First-principles data

| Formula | Symmetry | Theory | Remark | Result | experiment |
|---|---|---|---|---|---|
| CeNi<sub>2</sub>Al<sub>3</sub> | P6/mmm | revPBE | - | local spin moment on Ce 0.00 μ_B | - |
| hexagonal Ce<sub>3</sub>Al | - | optB86b-vdW | - | local spin moment on Ce 0.48 μ_B | - |
| CeIn<sub>3</sub> | Pm-3m | vdW-DF-cx | - | local spin moment on Ce 0.76 μ_B | ordered moment = 0.65 μB (AuCu3 type, for Ce) |
| Tl2CeP2S7 | P21/c | GGA-PBE | - | local spin moment on Ce 0.95 μ_B | - |
| CeTe<sub>3</sub> | Cmcm | optB88-vdW | - | local spin moment on Ce 0.79 μ_B | - |
| CePt | Cmcm | HSE | - | local spin moment on Ce 1.01 μ_B | - |
| tetragonal CeC<sub>2</sub> | I4/mmm | r2SCAN-L | - | local spin moment on Ce 0.76 μ_B | ordered moment = 1.74 μB (for Ce, 5 K, neutron powder diffraction) |
| CeAl2 | Fd-3m | r²SCAN | - | local spin moment on Ce 0.94 μ_B | ordered moment = 0.53 μB (for Ce) |
| CeCo3B2 | P6/mmm | optB88-vdW | - | local spin moment on Ce 0.00 μ_B; local spin moment on Co 0.00 μ_B | - |
| filled skutterudite CeFe4P12 | Im-3, cubic | MS2 | - | local spin moment on Ce 0.41 μ_B | - |
| CeSn<sub>3</sub> | Pm-3m | r2SCANh | - | local spin moment on Ce 1.01 μ_B | - |
| Ce<sub>7</sub>Ni<sub>3</sub> | P6<sub>3</sub>mc | revPBE+D3 | it relaxed far from the starting structure | local spin moment on Ce 0.00 μ_B | - |
| CeMoO<sub>4</sub>Cl | Pc | optB86b-vdW | - | local spin moment on Ce 0.68 μ_B; local spin moment on Mo 0.06 μ_B | - |
| CeIr2 | Fd-3m | vdW-DF-cx | - | local spin moment on Ce 0.00 μ_B | - |
| CeNiC<sub>2</sub> | Amm2 | GGA-PBE | - | local spin moment on Ce 0.42 μ_B | ordered moment = 0.25 μB (orthorhombic CeNiC2 type, for Ce, neutron diffraction) |
| CeRu4Sb12 | Im-3 | revPBE+D3 | - | local spin moment on Ce 0.60 μ_B | - |
| CePt2 | Fd-3m | BEEF-vdW | - | local spin moment on Ce 1.03 μ_B | - |